| Formula | Space group | Method | Mean atomic volume [A^3/atom] | measured |
|---|---|---|---|---|
| Sb16S3 | No. 166 | r2SCAN+rVV10 | 28.9 | - |
| TaCo2Ir | No. 123 | r2SCAN meta-GGA | 13.0 | - |
| NaFe(PO4)F | C2/c | r2SCAN+U | 11.3 | NaFe(PO4)F (Pbcn): volume = 12.87 Å³/atom (293 K, diffraction) |
| LaScTaIr2 | No. 119 | r2SCAN meta-GGA | 21.4 | - |